TaNbC2 (R-3m), -2.25% uniaxial strain along [1-100] by PET-OMAD-S (machine-learned potential) -> average volume per atom 10.9 Å3/atom
wurtzite ZnS by PW91 -> average volume per atom 20.2 Å3/atom; vs experiment: volume 19.81 Å³/atom (diffraction)
Zn2BiBr (R3m) by PBE+D3(BJ) -> average volume per atom 30.4 Å3/atom
InGaTeSe (Ima2, #46), under uniaxial strain of +1% in the [100] direction by MACE-MPA-0 (machine-learned potential) -> average volume per atom 29.6 Å3/atom
HfZr2Ti3N6 (Cm, #8), ε_biax = -1.5% in the (001) plane by PBEsol -> average volume per atom 10.3 Å3/atom
B2 MgAu (Pm-3m) by CHGNet 0.3.0 (machine-learned potential) -> average volume per atom 18.1 Å3/atom; vs experiment: volume 17.48 Å³/atom (diffraction)
Ge2STe (Cm), at 6 GPa by PET-MAD-S 1.6 (machine-learned potential) -> average volume per atom 21.6 Å3/atom
Cd4SeTe3 (R3m) by bond-order (force field) -> average volume per atom 32.3 Å3/atom
CsCl (Pm-3m) by PET-OMAD-S (machine-learned potential) -> average volume per atom 33.5 Å3/atom; vs experiment: volume 34.84 Å³/atom (diffraction)
ZnSiN2 (R3m, #160), ε_biax = -1.5% in the (10-10) plane by r2SCAN+rVV10 -> average volume per atom 10.2 Å3/atom
Nb4ZnPbC2 (P-6m2, #187) by PBE -> average volume per atom 15.6 Å3/atom
Mo4SSe7 (P3m1, #156) by SevenNet-l3i5+D3(BJ) (machine-learned potential) -> average volume per atom 19.7 Å3/atom